{"compound": "α-cristobalite SiO2", "space_group": "P41212", "experimental value": "SiO2 (amorphous, fused silica): band gap 8.9 eV", "method": "DFT-HSE06", "calculated widest DOS gap near the Fermi level EF [eV]": 7.398, "calculated energy gap between occupied and unoccupied states [eV]": 7.398}
{"compound": "rhombohedral Pb₂STe", "space_group": "R3̄m", "system": "Se-on-S substitution (Se_S), 1-in-7 replacement", "method": "revPBE", "calculated widest DOS gap near the Fermi level EF [eV]": 0.539, "calculated energy gap between occupied and unoccupied states [eV]": 0.539}
{"compound": "BaCaTi2O6", "space_group": "Amm2", "method": "DFT-HSE06", "calculated widest DOS gap near the Fermi level EF [eV]": 3.678, "calculated energy gap between occupied and unoccupied states [eV]": 3.678}
{"compound": "hexagonal boron nitride", "space_group": "P6̄m2", "system": "neutral interstitial F atom (Fᵢ), simulation box of 36 atoms", "experimental value": "undoped BN (P-6m2): optical gap 6.04 eV (deep-UV cryogenic micro-photoluminescence of the exciton)", "method": "optB88-vdW", "calculated widest DOS gap near the Fermi level EF [eV]": 4.286, "calculated energy gap between occupied and unoccupied states [eV]": 0.000}
{"compound": "chalcopyrite BeSiAs2", "space_group": "I-42d", "system": "Ge substituting for As, 1 in 16", "method": "DFT-PBEsol", "calculated widest DOS gap near the Fermi level EF [eV]": 0.579, "calculated energy gap between occupied and unoccupied states [eV]": 0.000}
{"compound": "Al2PAs", "space_group": "R3m", "system": "neutral As-on-P antisite, 28-atom cell", "method": "DFT (LDA)", "calculated widest DOS gap near the Fermi level EF [eV]": 1.312, "calculated energy gap between occupied and unoccupied states [eV]": 1.312}
{"compound": "monoclinic Sr₂HfSnO₆", "space_group": "C2/m", "method": "SCAN", "calculated widest DOS gap near the Fermi level EF [eV]": 4.805, "calculated energy gap between occupied and unoccupied states [eV]": 4.805}
{"compound": "InGa2N3", "space_group": "P3m1", "system": "Mn substituting for Ga (site 1 of 4), 1 in 12", "method": "DFT (LDA)", "remark": "doubtful: the moment doesn't fit the electron count, so bands are partly filled on this k-mesh", "calculated widest DOS gap near the Fermi level EF [eV]": 0.280, "calculated energy gap between occupied and unoccupied states [eV]": 0.000}